Computed values

With AM05, we obtain for CaCl2 (Fm-3m) (+3% biaxial strain in the (001) plane) a calculated band gap of 4.67 eV. Measurements on unstrained CaCl2 (Pnnm) find a band gap of 10.5 eV (single crystal, XPS and quantum yield).
With SCAN, we obtain for B2NP (R3m, no. 160) a calculated band gap of 0.55 eV.
Calculations on Hf5Si4N (R-3m, no. 166) with PBEsol yield a calculated band gap of 0.00 eV.
With LDA, we obtain for 2H-copper indium oxide (P63/mmc, no. 194) (-0.8% biaxial strain parallel to (11-20)) a calculated band gap of 0.25 eV.
With PBE+D3(BJ), we obtain for BiAgO2 (R-3m, no. 166) ((0001) plane strained biaxially by +1.5%, remaining dimensions unchanged) a calculated band gap of 0.92 eV.
With r2SCAN, we obtain for NiPdPtRu (Pmmm, no. 47) (keeping the FePtPdNi lattice) a calculated band gap of 0.00 eV.
With PBE, we obtain for CaGa2P2 (P63/mmc) (at 2 GPa) a calculated band gap of 0.20 eV.
With HSE06@PBE, we obtain for Y2GaBN4 (Cm, no. 8) a calculated band gap of 1.54 eV.
With MS2, we obtain for LaRu2Ge2 (I4/mmm) a calculated band gap of 0.00 eV.
Calculations on RbFeF3 (Pm-3m) with SCAN (remark: not the ground state) yield a calculated band gap of 0.00 eV.
Calculations on SnSSe (Cm, no. 8) (-1.2% biaxial strain parallel to (100)) with vdW-DF-C09 yield a calculated band gap of 0.67 eV. In the lab, SnSSe (alloy, P-3m1) shows a band gap of 1.59 eV (nanostructure, diffuse reflectance).
With HSE06@PBE, we obtain for hydrogen chloride (I4mm, no. 107) (under an applied pressure of 1 GPa) a calculated band gap of 6.58 eV.
Calculations on orthorhombic platinum silicide (Pnma, no. 62) (under uniaxial strain of +3% in the [001] direction, other dimensions fixed) with revPBE yield a calculated band gap of 0.00 eV. Measurements on unstrained PtSi (B31, Pnma) find a band gap of 0 eV (a metal, no gap).
With r²SCAN0, we obtain for ordered Hf0.75Ti0.25O2 (P-4m2, no. 115) a calculated band gap of 4.94 eV.
With B3PW91, we obtain for WS2 (P63/mmc) (-1.2% uniaxial strain along [11-20]) a calculated band gap of 1.86 eV. Measurements on unstrained WS2 (layer-type, P63/mmc) find a band gap of 1.35 eV.
With PBEsol, we obtain for CuPt (Pmmn, no. 59) a calculated band gap of 0.00 eV.